MACE-MPA-0 (machine-learned potential) gives GaTaO4 (Pna21) a cell volume per atom of 11.0 Å³/atom. rVV10 predicts that As1 Mn1 Se4 (C2/m) has a cell volume per atom of 22.8 Å³/atom. HISS predicts that As2 Ba3 Hf3 P4 (P-1) has a cell volume per atom of 25.2 Å³/atom. r2SCAN meta-GGA gives Ca5LaN4 (C2/m) a cell volume per atom of 20.5 Å³/atom. DFT (PBEsol) predicts that Mn6 Nb7 (R-3m) has a cell volume per atom of 14.3 Å³/atom. r2SCAN meta-GGA gives PdWP2 (P63/mmc) a cell volume per atom of 15.1 Å³/atom. DFT (PBEsol) predicts that wolframite-type ScTaO4 (P2/c) has a cell volume per atom of 11.6 Å³/atom. r2SCAN meta-GGA predicts that Fr1 K2 Nb1 O4 (I-42m) has a cell volume per atom of 22.0 Å³/atom. DFT (PBEsol) predicts that In1 O8 Sc4 Tl3 (Pm) has a cell volume per atom of 17.3 Å³/atom. DFT (PBEsol) predicts that CoAgRu (P2/m) has a cell volume per atom of 13.6 Å³/atom. r2SCAN meta-GGA gives Ti2Cr2CuTe8 (Imm2) a cell volume per atom of 26.8 Å³/atom. r2SCAN+D3(BJ) gives NbVO5 (P21/m) a cell volume per atom of 11.9 Å³/atom. r2SCAN meta-GGA predicts that Eu1 Hg1 (Pm-3m) has a cell volume per atom of 28.9 Å³/atom. Measurements on it find a volume of 29.21 Å³/atom (diffraction). PET-MAD-S 1.6 (machine-learned potential) gives Br6 Ca1 Li2 Mg1 (R3) a cell volume per atom of 26.0 Å³/atom. DFT (PBEsol) predicts that As3 Mg4 Rb1 (P4/mmm) has a cell volume per atom of 25.7 Å³/atom. DFT (PBEsol) predicts that Ge1 Sn4 Te5 (I4) has a cell volume per atom of 30.2 Å³/atom. r2SCAN+D3(BJ) predicts that Hf2 S3 Te1 (Pm) has a cell volume per atom of 25.0 Å³/atom. r2SCAN meta-GGA gives C2 Hf3 Sn2 Zr1 (P3m1) a cell volume per atom of 17.5 Å³/atom. HSE06 hybrid DFT predicts that Au2 Cs1 P1 (Cmcm) has a cell volume per atom of 32.4 Å³/atom. DFT (PBEsol) gives As3 Ca2 Cl1 O12 Pb3 (P63/m) a cell volume per atom of 15.2 Å³/atom. As measured, it has a volume of 15.23 Å³/atom (diffraction). vdW-DF2 predicts that Hf3 Ni2 Ru4 Sc3 (I4/mmm) has a cell volume per atom of 17.5 Å³/atom. r2SCAN meta-GGA gives Ge2 Hg1 Ni8 Zn5 (Cmmm) a cell volume per atom of 12.3 Å³/atom. r2SCAN meta-GGA gives Ca2 Ga1 La1 N1 (Cmmm) a cell volume per atom of 23.8 Å³/atom. PET-MAD-S 1.6 (machine-learned potential) predicts that Nb1 Re1 S2 Te2 (Imm2) has a cell volume per atom of 23.2 Å³/atom. HSE06 hybrid DFT gives Cl4 I2 K2 Mn1 (I4/mmm) a cell volume per atom of 31.9 Å³/atom. DFT (PBEsol) gives Ta3TiP4 (C2) a cell volume per atom of 15.4 Å³/atom. HSE06 hybrid DFT predicts that Ag2 Br2 S1 Sr2 Te1 (Imma) has a cell volume per atom of 27.0 Å³/atom. PET-OMat-S (machine-learned potential) predicts that Sc4FeCu3 (Pmmm) has a cell volume per atom of 16.7 Å³/atom. DFT-LDA predicts that MgTe (R-3m) has a cell volume per atom of 30.9 Å³/atom. When MgTe (P63mc) is measured, the volume is 32.42 Å³/atom (diffraction). DFT (PBEsol) predicts that Fe4 Ge2 Lu1 (P42/mnm) has a cell volume per atom of 13.3 Å³/atom. MACE-MPA-0 (machine-learned potential) predicts that Ba1 Lu1 Ni1 O5 Yb1 (Imm2) has a cell volume per atom of 13.3 Å³/atom. PET-OMat-S (machine-learned potential) predicts that BeZn4S3Te2 (R3m) has a cell volume per atom of 22.6 Å³/atom.